Calculated properties

CaY2AgAu2In3 in Amm2 by r²SCAN -> shear modulus 34.3 GPa, Young's modulus (Y) 89.6 GPa, Poisson ratio (ν) 0.31, density ρ 8.52 g/cc, bulk modulus −V(∂P/∂V) 76.2 GPa, Ranganathan–Ostoja-Starzewski anisotropy index 2.1
SrHg in Pm-3m by r²SCAN -> shear modulus 17.7 GPa, Young's modulus (Y) 44.9 GPa, Poisson ratio (ν) 0.27, density ρ 7.66 g/cc, bulk modulus −V(∂P/∂V) 32.8 GPa, Ranganathan–Ostoja-Starzewski anisotropy index 0.11
CuSe2O5 (copper diselenite) in C2/c by r2SCAN+rVV10 -> shear modulus 18.7 GPa, Young's modulus (Y) 46.7 GPa, Poisson ratio (ν) 0.25, density ρ 4.62 g/cc, bulk modulus −V(∂P/∂V) 29.9 GPa, Ranganathan–Ostoja-Starzewski anisotropy index 1.5
ZrW2O8 (zirconium tungstate) in C2/m by r2SCAN+rVV10 -> shear modulus 31.5 GPa, Young's modulus (Y) 71.9 GPa, Poisson ratio (ν) 0.14, density ρ 6.20 g/cc, bulk modulus −V(∂P/∂V) 21.7 GPa, Ranganathan–Ostoja-Starzewski anisotropy index 5.1 [expt.: ZrW2O8 (alpha, cubic, P213): bulk modulus = 75.5 GPa (single crystal, 300 K, pulse-echo ultrasound); ZrW2O8 (cubic, ordered, P213): density = 5.0345 g/cm³ (0.3 K)]